## Sb4SSeTe4 (C2/m), sheet, 1 layer
PBE+D3(BJ) results
mean NN distance: 2.945 Å
vertical distance between the top and bottom atoms: 7.054 Å
a-axis length: 4.142 Å
unit cell dimension b: 7.178 Å

## (11-20)-oriented AlB2P2Sb surface (P3m1, trigonal), 7.2 Å film
rSCAN results
ionization potential (IP): 5.13 eV

## (001)-oriented GaScO3 surface (Pnma, orthorhombic), 5.0 Å film
r²SCAN results
electron affinity: 3.35 eV

## Cu4TiS4 (I-42m), (001) surface, 5.2 Å film
GGA-PBEsol results
specific surface energy: 0.47 J/m2

## PtSnSe4 (C2/m, monoclinic)
GGA-PBE results
DOS within ~0.2 eV of EF: 0.130 states/eV per atom

## NiSe (P4/nmm, tetragonal), freestanding sheet, 3 layers
PBE+D3(BJ) results
DOS within ~0.2 eV of EF: 1.232 states/eV per atom

## GeSiCSn (Pm, monoclinic), B substituting for C (BC) (next to 3 Si and 1 Sn), 16.7% B
revTPSS results
DOS within ~0.4 eV of EF: 0.096 states/eV per atom

## MoVO5 (P4/n, tetragonal)
r2SCAN+D3(BJ) results
atomic volume: 12.8 Å3/atom
experiment: volume = 13.30 Å³/atom (diffraction)

## TaVRu2 (P4/mmm), (110) surface, 4.1 Å film
GGA-PBEsol results
WF: 4.55 eV

## SnGeS2 (Pmc21, orthorhombic), freestanding sheet, 2 layers
rev-vdW-DF2 results
remark: doubtful
electron effective mass m*: 0.65 m0

## InSc2N3 (Immm, orthorhombic), neutral Sc-on-In antisite (ScIn), 30-atom cell
HSE results
calculated max. energy gap near EF: 2.144 eV
calculated HOMO-LUMO gap: 2.144 eV

## (11-20)-oriented Al2GaPAs2 surface (P3m1, trigonal), 4.0 Å film
PBE+D3(BJ) results
ionization potential (IP): 5.57 eV

## spinel Ga2ZnO4 (Fd-3m, cubic), Cu substituting for Zn (CuZn), 1 in 4
PBEsol+U+D3 results
total magnetic moment per cell: 1 μB
maximum local spin moment: 0.746 μB

## NiAl (P213), (001) surface, 6.9 Å film
PET-OMat-S (machine-learned potential) results
specific surface energy: 1.84 J/m2

## (010)-oriented SnGe3Te4 surface (Cm, monoclinic), 6.3 Å film
GGA-PBEsol results
electron affinity: 4.33 eV

## WSnO5 (Cm, monoclinic)
r²SCAN results
a-axis length: 12.54 Å
unit cell dimension b: 7.160 Å
cell parameter along the c axis: 7.138 Å

## La4Y2O9 (C2/m), (100) surface, 13.5 Å film
LDA results
ionization potential (IP): 4.11 eV

## SnSi2Ge3 (Cm), (010) surface, 4.0 Å film, hydrogen-capped
GGA-PBEsol results
electron affinity: 3.03 eV

## (110)-oriented Al3Cu surface (P4/mmm, tetragonal), 9.8 Å film
GGA-PBEsol results
remark: doubtful: the k-mesh, or the interpolation on it, may be too coarse
DOS within ~0.2 eV of EF: 0.412 states/eV per atom

## ThPd (Pnma)
r²SCAN results
a-axis length: 7.306 Å
unit cell dimension b: 4.577 Å
cell parameter along the c axis: 5.842 Å
mass density: 11.51 g cm⁻³
mean NN distance: 2.990 Å
minimum interatomic distance: 2.954 Å
experiment: a = 7.249, b = 4.571, c = 5.856 Å (diffraction, on the paper's own axes)

## (100)-oriented BPS4 surface (I-4, tetragonal), 5.3 Å film
GGA-PBEsol results
ionization potential (IP): 5.89 eV

## (100)-oriented Ti2ZrHfN2 surface (Cmmm, orthorhombic), 7.0 Å film
r²SCAN results
DOS within ~0.2 eV of EF: 0.568 states/eV per atom

## (11-20)-oriented InScN2 surface (P3m1, trigonal), 7.1 Å film
r2SCAN+D3(BJ)-ATM results
ionization potential (IP): 4.69 eV

## (11-20)-oriented TiHfN2 surface (P-6m2, hexagonal), 6.1 Å film
GGA-PBE results
WF: 3.58 eV

## (100)-oriented rutile-type SiO2 surface, 12.7 Å film
PBE+D3 results
electron affinity: 3.92 eV
experiment: SiO2 (amorphous): electron affinity = 0.9 eV (300 K, approximate)

## CaCu5 (P6/mmm)
vdW-DF-cx results
E_form: -0.10 eV per atom

## Sn3Si3N8 (P-6, hexagonal), neutral N vacancy (VN) (next to 3 Sn), 28-atom cell
BLYP results
remark: doubtful
total magnetic moment per cell: 0.981 μB
maximum local spin moment: 0.133 μB

## (010)-oriented monoclinic Cu2GeS3 surface, 17.0 Å film
MACE-MPA-0+D3(BJ) (machine-learned potential) results
specific surface energy: 0.75 J/m2

## CuO (P42/mmc), (101) surface, 7.6 Å film
PBE+D3(BJ) results
WF: 5.42 eV
experiment: CuO (C2/c): work function = 5.34 eV (photoelectric threshold of semiconductor, surface possibly not fully clean)

## Bi6Te6SeS2, freestanding sheet
GGA-PBE results
electron affinity: 4.46 eV

## (100)-oriented monoclinic NiNaO2 surface, 10.0 Å film
r²SCAN results
electron affinity: 5.58 eV

## Mg2GeSiN4 (Pc, monoclinic)
GGA-PBE results
a-axis length: 5.126 Å
unit cell dimension b: 5.428 Å
cell parameter along the c axis: 8.325 Å